Calculations on Hf3TiS4Se4 [Pm] with TASK yield a reciprocal of the direction-averaged inverse hole effective mass of 0.322 mₑ.
With r2SCAN+D3(BJ), we obtain for niobium on the tantalum site in TaWS4 (tantalum tungsten sulfide) [Pmmn, #59] (sublattice concentration 1/4) an energy of substitution of -0.02 eV.
Calculations on ZrS (zirconium sulfide) [I4_1md, #109] with SevenNet-0+D3(BJ) (machine-learned potential) yield an atomic volume of 17.6 Å3/atom. In experiments on ZrS (P4/nmm), the volume is 19.88 Å³/atom (diffraction).
Calculations on the intermetallic Cu3Sn2Bi(10-10) surface [P6_3/mmc, #194] (t_film = 10.9 Å) with r²SCAN (remark: doubtful) yield a density of states N(E) averaged over approximately E_F ± 0.2 eV of 0.354 states/eV per atom.
With r2SCAN+D3(BJ), we obtain for indium on the aluminum site in Mg2Al2Se5 (magnesium aluminum selenide) [P-3m1, #164] (sublattice concentration 1/8) a unit-cell parameter a of 3.879 Å, a lattice parameter c of 16.05 Å, a ⟨d_NN⟩ (dopant site, 4-fold coordination) of 2.582 Å and a relative change in mean atomic volume of 1.367 %.
With HSE, we obtain for Ba2Hf3O8 (barium hafnium oxide) [C2/m, #12] a computed E_gap of 5.75 eV.
Calculations on the intermetallic Ir2Pt(0001) surface [P-3m1, #164] (t_film = 20.0 Å) with HISS (remark: doubtful: it includes the strain energy of another functional's geometry) yield a surface energy of 3.29 J m-2.
With GGA-PBEsol, we obtain for V4AlSe8 (vanadium aluminum selenide) [F-43m, #216] a total magnetic moment per atom of 0.38 μB/atom.
With GGA-PBEsol, we obtain for intermetallic NbVMn2 [P4/mmm, #123] a heat of formation of -0.19 eV atom⁻¹.
With HSE06+D3(BJ), we obtain for PtNb2Se6 (platinum niobium selenide) [C2/m, #12] a density of states N(E) averaged over approximately E_F ± 0.2 eV of 0.138 states/eV per atom.
With HSE, we obtain for the (110) surface of TiTaMoRh [F-43m] (6.6 Å film) a computed E_gap of 0.00 eV.
With LAK, we obtain for the neutral lithium interstitial in Ge2Si3 [I4_1, #80] (40-atom host supercell) a computed widest gap in the density of states around E_F of 1.058 eV and a computed E_LUMO − E_HOMO of 0.000 eV.
Calculations on the (11-20) surface of MgCdTe2 [R3m] (9.2 Å film) with HSE yield a surface energy of 0.28 J m-2.
Calculations on the (100) face of KSrBr3 (potassium strontium bromide) [Cmcm, #63] (t_film = 8.8 Å) with HISS+SOC yield an electron affinity (EA) of 2.26 eV.
With vdW-DF3-opt1, we obtain for Ru substituting for Pd in pyrite-type PdN2 [Pa-3] (1 in 16) (remark: doubtful: it includes the strain energy of another functional's geometry) an energy of substitution of -0.04 eV.
With HSE03, we obtain for B20 NiSi [P213] a density of states N(E) averaged over approximately E_F ± 0.4 eV of 0.269 states/eV per atom.
With HSE, we obtain for a neutral platinum vacancy defect (site 2 of 2) in Ti3Pt2NiSi3 (titanium platinum nickel silicide) [P3m1, #156] (36-atom host supercell) an average outward displacement of the defect's nearest neighbors of -0.142 Å and a greatest distance moved by any host atom of 0.313 Å.
With GFN1-xTB (tight binding), we obtain for gallium on the silicon site (site 3 of 5) in CGe2Si5 [P3m1, #156] (sublattice concentration 1/20) a density of states N(E) averaged over approximately E_F ± 0.4 eV of 0.197 states/eV per atom.
With rVV10, we obtain for antimony on the sulfur site (site 4 of 4) in V2TaMoS8 (vanadium tantalum molybdenum sulfide) [P-6m2, #187] (sublattice concentration 1/24) a density of states N(E) averaged over approximately E_F ± 0.4 eV of 0.435 states/eV per atom, a spin polarization near the Fermi level of -20.84 %, a net spin magnetic moment per cell of 4.278 Bohr magnetons and a maximum spin magnetic moment on a single atom of 0.790 Bohr magnetons.
Calculations on Cd substituting for Mg in Mg2PdNi [P4/mmm] (1 in 16) with r²SCAN yield a density of states N(E) averaged over approximately E_F ± 0.4 eV of 0.356 states/eV per atom.
Calculations on a (111)-oriented film of CmPd3 (t ≈ 7 Å, Hf replacing the outermost Cm atoms) with GGA-PBEsol yield a density of states N(E) averaged over approximately E_F ± 0.2 eV of 0.483 states/eV per atom, a spin polarization near the Fermi level of 0.60 % and a maximum spin magnetic moment on a single atom of 6.556 Bohr magnetons.
With LDA, we obtain for a sheet of Sb6STe8 [Cm] (2 layers) a computed E_gap of 0.41 eV.
Calculations on Zn3SnSe4 (zinc tin selenide) [I-42m, #121] with PET-OMAD-S (machine-learned potential) (remark: doubtful: the cell is unstable against strain in DFT) yield an arithmetic mean of the Voigt and Reuss shear moduli of 9.38 GPa, an aggregate Young's modulus Y (VRH) of 26.57 GPa, a C11 of 71.83 GPa, a C12 of 46.69 GPa, a C13 of 44.94 GPa and a C33 of 64.00 GPa.
Calculations on a neutral B vacancy in SrIr2B2 [Fddd] (30-atom cell, from the pure elements) with r2SCAN+SOC (remark: doubtful: it includes the strain energy of another functional's geometry) yield a formation energy E_f of 2.63 eV.
With rVV10, we obtain for an ultrathin sheet of FePd2O6 (iron palladium oxide) [P-31m, #162] (2L) (remark: doubtful) a cleaving energy of 0.51 J m-2.
With HSE, we obtain for Hf3Si (hafnium silicide) [Pm-3m, #221] (remark: doubtful: it includes the strain energy of another functional's geometry) a heat of formation of -0.25 eV atom⁻¹.
Calculations on ScVF6 (scandium vanadium fluoride) [Fm-3m, #225] with r²SCAN (remark: doubtful: the cells may be in different spin or electronic states, so their differences needn't come from the stated change) yield a density of states N(E) averaged over approximately E_F ± 0.4 eV of 0.501 states/eV per atom.
Calculations on the AcBrO(100) surface [P4/nmm, #129] (t_film = 6.4 Å) with r²SCAN yield a computed minimum vertical band gap of 3.980 eV.
Calculations on the intermetallic Ru2IrCuAl2(110) surface [P4/mmm, #123] (t_film = 8.4 Å) with r²SCAN yield an E_vac − E_F of 4.80 eV.
With LDA, we obtain for Sb substituting for Ge in CaMgGe [P4/nmm] (1 in 8) (remark: doubtful) a net spin magnetic moment per cell of 0.000 Bohr magnetons and a maximum spin magnetic moment on a single atom of 0.000 Bohr magnetons.
With MACE-MPA-0 (machine-learned potential), we obtain for TiNb4C4 (titanium niobium carbide) [I4/m, #87] a lowest zone-center optical phonon frequency (negative if imaginary) of 164.6 cm-1.
With HSE, we obtain for a neutral cadmium vacancy defect in CdHgZn2Te4 (cadmium mercury zinc telluride) [Amm2, #38] (32-atom host supercell) (remark: doubtful: a hybrid seldom loses a moment, so this one has probably kept a false state from its start) a computed widest gap in the density of states around E_F of 1.109 eV, a computed E_LUMO − E_HOMO of 0.000 eV, a net spin magnetic moment per cell of 0.000 Bohr magnetons and a maximum spin magnetic moment on a single atom of 0.000 Bohr magnetons.